According to GGA-PBEsol, BaAu3Si (space group P4/nmm, #129) has a volume of 22.3 Å^3/atom.

According to r²SCAN, Ba2Au3 (space group Cmcm, #63) has a volume of 30.8 Å^3/atom.

At the vdW-DF-cx level, the (100) face of MgPt2Al (space group I4/mmm, #139) (8.2 Å slab) (remark: doubtful: it includes the strain energy of another functional's geometry) shows a surface energy per unit area of 1.75 J/m^2.

At the r2SCAN+rVV10 level, the (11-20) surface of Hf3NbN4 (space group R-3m) (6.3 Å film) shows a work function Φ of 3.38 eV.

According to HSE, the (10-10) face of Zn6S5Se (space group P31m, #157) (5.7 Å slab) has a calculated smallest valence-to-conduction band gap at the same k-point of 3.720 eV.

According to HISS, the (001) face of V2Pd5 (space group C2/c, #15) (10.5 Å slab) has a DOS near EF (about ±0.2 eV) of 0.258 states/eV per atom, a DOS spin polarization near EF of 1.58 % and a largest local magnetic moment (spin contribution) of 2.527 μB.

At the HSE level, TaTiMoPt (space group I4/mmm, #139) shows a heat of formation of -0.60 eV per atom.

At the optPBE-vdW level, AlN (space group P-6m2, #187) shows a volume of 12.6 Å^3/atom. Measurements on AlN (P63mc) find a volume of 10.43 Å³/atom (diffraction).

According to HSE, a (110) film of Ti2WRh (ca. 9 Å thick, outermost titanium exchanged for hafnium) has a DOS near EF (about ±0.2 eV) of 0.689 states/eV per atom.

At the GGA-PBEsol level, the (0001) face of Fe2Co3 (space group R-3m, #166) (8.1 Å slab) shows a DOS near EF (about ±0.2 eV) of 0.897 states/eV per atom, a DOS spin polarization near EF of -70.67 %, a largest local magnetic moment (spin contribution) of 2.647 μB, a magnetocrystalline anisotropy energy (positive for an easy axis) of 0.084 meV per atom and a M_orb for the most magnetic atomic species of 0.052 μB.

According to HISS, Cl on the O site in Ba6Ge2O (space group P21/c, #14) (substitution level 1/4) has a net spin magnetization integrated over the cell of 1 μB and a largest local magnetic moment (spin contribution) of 0.037 μB.

According to GGA-PBEsol, W on the Si site (site 2 of 3) in orthorhombic BaSi2 (substitution level 1/16) has a net spin magnetization integrated over the cell of 0.092 μB and a largest local magnetic moment (spin contribution) of 0.065 μB.

At the HSEsol+SOC level, the (110) face of Sr2HgGe (space group Fm-3m, #225) (5.5 Å slab) shows a CBM depth below vacuum of 2.74 eV.

According to HSE, Al5Ga3As6Sb2 (space group Cm, #8) has a density of 4.418 g/cc, an average nearest-neighbor distance ⟨dNN⟩ of 2.480 Å, an a-axis length of 13.46 Å, a lattice parameter b of 8.175 Å, a lattice parameter c of 9.768 Å and a conventional unit cell angle β of 133.5 °.

According to GGA-PBEsol, LaSb5O12 (space group R-3m) has an a-axis length of 7.307 Å and a lattice parameter c of 16.48 Å. Measurements on LaSb5O12 (R-3m) find a = 7.271, c = 16.467 Å (293 K, diffraction).

At the N12 level, the (110) face of RhPt5Pd4 (space group P4/mmm, #123) (7.8 Å slab) shows a DOS near EF (about ±0.2 eV) of 1.840 states/eV per atom.

At the PBEsol+SOC level, Mn2Ga2Sn (space group P-3m1, #164) shows a DOS near EF (about ±0.2 eV) of 0.551 states/eV per atom, a largest local magnetic moment (spin contribution) of 2.195 μB and a largest orbital moment magnitude on any atom of 0.035 μB.

According to LDA, the (110) face of Zn3Al (space group P4/mmm, #123) (11.8 Å slab) has a DOS near EF (about ±0.2 eV) of 0.333 states/eV per atom.

According to SevenNet-l3i5 (machine-learned potential), Au substituting for Ni in HfCoNiSi3 (space group R3m) (1 in 4) has an energy of substitution of 0.31 eV.

According to r2SCAN+rVV10, a neutral vacancy on the Mo sublattice in Mo2Zn9Al3 (space group P-3m1, #164) (42-atom supercell, referenced to the pure elements) has a ΔEf of 3.00 eV.

According to PET-OMat-S (machine-learned potential), the (110) surface of MnPd2Sn (space group Fm-3m) (6.7 Å film) has a surface energy per unit area of 0.96 J/m^2.

According to GLLB-SC, Tl2Se5 (space group C2/m, #12) has a direction-averaged hole mass mh (harmonic mean) of 0.453 m_0.

According to r²SCAN, a neutral vacancy on the Rh sublattice (site 1 of 2) in Rh3PtTe8 (space group C2/m, #12) (calculated in a cell of 36 atoms) has a DOS near EF (about ±0.4 eV) of 0.423 states/eV per atom.

At the GGA-PBEsol level, the (001) face of ScGaO3 (space group C2/c, #15) (5.3 Å slab) shows a CBM depth below vacuum of 3.25 eV.

According to GGA-PBEsol, YNpH4 (space group P4/mmm, #123) has a magnetic moment of 0.67 Bohr magnetons per atom.

According to HSE, a neutral vanadium antisite on the I site (next to 1 Cd and 2 V) in a sheet of VCdI4 (calculated in a cell of 36 atoms) (remark: doubtful) has a CBM depth below vacuum of 3.68 eV.

At the HSE level, the (100) face of GaAl4N5 (space group I-4, #82) (13.9 Å slab) shows a CBM depth below vacuum of 4.49 eV.

At the r²SCAN level, a neutral vacancy on the Fe sublattice in Fe2ZnAl (space group I4/mmm, #139) (calculated in a cell of 36 atoms) shows an average outward relaxation of the first-neighbor shell around the defect of -0.011 Å and a largest displacement of a host atom of 0.052 Å.

According to vdW-DF, the (110) face of Fe5Co3PdNi (space group P4mm, #99) (3.8 Å slab) has a DOS near EF (about ±0.2 eV) of 0.751 states/eV per atom, a DOS spin polarization near EF of -65.16 % and a largest local magnetic moment (spin contribution) of 2.965 μB.

According to HSE06+BSE, the (001) surface of LiAlH4 (space group I41/a) (5.2 Å film) has a ground-state direct-exciton binding energy of 1.676 eV and a lowest dipole-allowed exciton energy of 4.335 eV.

According to HSE, a neutral vacancy on the B sublattice in SrCo3B2 (space group P6/mmm, #191) (calculated in a cell of 36 atoms) has a DOS near EF (about ±0.4 eV) of 0.236 states/eV per atom.

According to GGA-PBEsol, NiAgAl2 (space group P4/mmm) has a Debye temperature from elastic constants of 389.7 K.